DFT results

r²SCAN predicts that pyrochlore yttrium dititanate (remark: without LO-TO splitting) has a maximum zone-center phonon frequency (no LO-TO splitting) of 785 cm^-1.
r2SCAN+U predicts that Cl2 Co1 O6 Se2 Sr2 in P2_1/c (remark: without LO-TO splitting) has a maximum zone-center phonon frequency (no LO-TO splitting) of 842 cm^-1.
r²SCAN predicts that As1 B1 Ba3 O3 in P6_3/mmc (remark: without LO-TO splitting) has a maximum zone-center phonon frequency (no LO-TO splitting) of 1197 cm^-1.
r²SCAN gives MgO (magnesium monoxide) (remark: without LO-TO splitting) a maximum zone-center phonon frequency (no LO-TO splitting) of 399 cm^-1. When it is measured, the highest zone-centre phonon is 396 cm⁻¹ (rocksalt, single crystal, 300 K, infrared spectroscopic ellipsometry).
r²SCAN gives hexagonal yttrium trihydroxide in P6_3/m (remark: without LO-TO splitting) a maximum zone-center phonon frequency (no LO-TO splitting) of 3798 cm^-1.
r²SCAN predicts that NaO2 (sodium hyperoxide) in Pnnm (remark: without LO-TO splitting) has a maximum zone-center phonon frequency (no LO-TO splitting) of 1233 cm^-1. Measurements on it find a highest zone-centre phonon of 1161 cm⁻¹ (Raman).
r²SCAN predicts that hambergite (Be2(BO3)(OH)) (remark: without LO-TO splitting) has a maximum zone-center phonon frequency (no LO-TO splitting) of 3600 cm^-1.
r²SCAN predicts that Ag1 F6 Si1 in P-1 (remark: without LO-TO splitting) has a maximum zone-center phonon frequency (no LO-TO splitting) of 811 cm^-1.
r²SCAN gives ZnP in Pbca (remark: without LO-TO splitting) a maximum zone-center phonon frequency (no LO-TO splitting) of 463 cm^-1.
r2SCAN+rVV10 predicts that Se4 Sn1 Zn2 in I-42m (remark: without LO-TO splitting) has a maximum zone-center phonon frequency (no LO-TO splitting) of 236 cm^-1.
r2SCAN+U gives Cr1 Mg2 O6 Ta1 in P2_1/m (remark: has imaginary modes; without LO-TO splitting) a maximum zone-center phonon frequency (no LO-TO splitting) of 840 cm^-1.
r2SCAN+rVV10 gives F4 Ge1 Mg1 in C2 (remark: without LO-TO splitting) a maximum zone-center phonon frequency (no LO-TO splitting) of 566 cm^-1.